Computed values

With DFT-PBEsol, we obtain for β-Ga2O3 in C2/m a calculated Eg of 2.23 eV. Experiment gives Ga2O3 (C2/m) a band gap of 4.6 eV (β). With TPSS, we obtain for a Pb(Ga) center (site 1 of 2) in InGa2Al3As6 in Pm (site fraction 1/4) (remark: doubtful) a total spin magnetic moment of the cell of 0.001 μ_B and a largest atomic spin magnetic moment of 0.000 μ_B. Calculations on Mn substituting for V in VFeN2 in P-4m2 (1 in 8) with PET-OMat-S (machine-learned potential) yield a substitution energy E_sub of 0.92 eV. Calculations on AgAl5 (100) in C2/m (21.0 Å thick layer) with optB86b-vdW (remark: doubtful) yield an electronic DOS in a window of about ±0.2 eV centered on the Fermi energy of 0.383 states/eV per atom. With hybrid DFT (HSE06), we obtain for ScAl4InN6 in C2/m (remark: doubtful: it includes the strain energy of another functional's geometry) an energy relative to the composition-weighted average of Sc5InN6 and Al5InN6 in their C2/m forms of 34.99 meV per atom. Calculations on a V(Te)^{×} center (site 2 of 5) in a sheet of BiSb3SeTe5 (20-atom supercell, referenced to the pure elements) with DFT (r2SCAN) (remark: doubtful: it includes the strain energy of another functional's geometry) yield a defect formation energy of 1.40 eV. Calculations on a Se(Te) center in Sc6NiTe2 in P31m (site fraction 1/6) with vdW-DF-cx (remark: doubtful: it includes the strain energy of another functional's geometry) yield a substitution energy E_sub of -0.58 eV. Calculations on TiIrSi2 in P2_1/m with DFT-PBE yield an E_form of -0.61 eV atom⁻¹. Calculations on Ga4As3P in P-43m with mBJ yield a calculated max. energy gap near EF of 1.885 eV and a calculated energy gap between occupied and unoccupied states of 1.885 eV. Measurements on Ga4As3P (alloy, F-43m) find a band gap of 1.72 eV (film, photoluminescence). With AM05, we obtain for Rb3NaF4 in Pm-3m a cell volume per atom of 20.7 Å^3/atom. Calculations on a H(i)^{×} center in Cs2SnCl6 in Fm-3m (36-atom supercell, referenced to the pure elements) with DFT-PBEsol (remark: doubtful: it includes the strain energy of another functional's geometry) yield a defect formation energy of 0.86 eV. With PBE+D3(BJ), we obtain for SnO2 (0001) in P3_221 (10.4 Å thick layer) (remark: doubtful: it includes the strain energy of another functional's geometry) a surface energy per unit area of 0.80 J/m^2. With r²SCAN+D3(BJ), we obtain for a sheet of HfSSe in C2/m (1 layer) (remark: doubtful: the k-points may have missed a band edge, or a crossing of bands) an electron affinity of 4.96 eV. Calculations on a neutral In-on-Ga antisite (site 2 of 2) in InGa2Al3N6 in Cm (36-atom cell, from the pure elements) with LAK (remark: doubtful: it includes the strain energy of another functional's geometry) yield a defect formation energy of 1.23 eV. With HSE06@PBE, we obtain for zinc-blende CdSe in F-43m a calculated max. energy gap near EF of 1.460 eV and a calculated energy gap between occupied and unoccupied states of 1.460 eV. When CdSe (F-43m) is measured, the band gap is 1.7 eV (sphalerite, 300 K, direct). With WC, we obtain for Al4N3P in Pm (with +1.5% equibiaxial strain parallel to (001) in the ordered crystal's frame) (remark: doubtful) a calculated max. energy gap near EF of 0.468 eV. With DFT-PBEsol, we obtain for MoSiC2 in P3m1 an electronic DOS in a window of about ±0.4 eV centered on the Fermi energy of 0.429 states/eV per atom. With DFT-PBEsol, we obtain for Fe5Ni in Cmmm a net magnetization of 1.92 μB per atom. With DFT-PBEsol, we obtain for Bi2Se in P-3m1 (remark: doubtful) an electronic DOS in a window of about ±0.4 eV centered on the Fermi energy of 0.514 states/eV per atom. With MACE-MPA-0 (machine-learned potential), we obtain for a neutral O interstitial in Ge3SSeTe in Cm (24-atom cell, from the pure elements) a defect formation energy of -1.23 eV. With rev-vdW-DF2, we obtain for a 2D form of PtSSe in P2_1/m (thickness 1 layer) a calculated Eg of 1.48 eV. Calculations on Mg2ZnO3 (001) in Immm (9.1 Å thick layer) with hybrid DFT (HSE06) yield an electron affinity of 2.50 eV. With DFT (r2SCAN), we obtain for GaBNP in Pmn21 a length of lattice vector a of 3.194 Å, a unit cell dimension b of 5.544 Å and a cell length c of 5.287 Å. Calculations on MnNiP in P-62m with DFT-PBEsol (remark: doubtful: the average over energy may be far from the value at the Fermi level itself, and can even change the other way) yield an electron spin polarization in an energy window around EF of -47.38 %.